Calculated properties

When Sn3Ge3Si2 in P3m1 is calculated with SCAN+rVV10, the average volume per atom is 26.0 Å³ per atom.
When tetragonal barium yttrium sulfide (Ba$_{3}$Y$_{2}$S$_{6}$) in #139 is calculated with PET-OMat-S (machine-learned potential), the average volume per atom is 30.8 Å³ per atom.
We ran r2SCAN meta-GGA on K2WO4 in I-42m and found that its average volume per atom is 25.6 Å³ per atom. In the lab, K2WO4 (C2/m) shows a volume of 18.36 Å³/atom (diffraction).
We ran DFT (PBEsol) on orthorhombic Lu$_{4}$S$_{3}$O$_{4}$ in #38 and found that its average volume per atom is 15.5 Å³ per atom.
When trigonal scandium indium nitride (ScInN$_{2}$) in #156 (pressure: 12 GPa) is calculated with DFT-LDA, the average volume per atom is 12.7 Å³ per atom.
We ran DFT (PBEsol) on Zr3IrZnNiAl3 in P-6 and found that its average volume per atom is 16.6 Å³ per atom.
We ran DFT (PBEsol) on trigonal scandium aluminum nitride (ScAlN$_{2}$) in #156 and found that its average volume per atom is 12.2 Å³ per atom.
When tetragonal Cr$_{3}$MnSn$_{2}$ intermetallic in #99 is calculated with DFT (PBEsol), the average volume per atom is 13.8 Å³ per atom.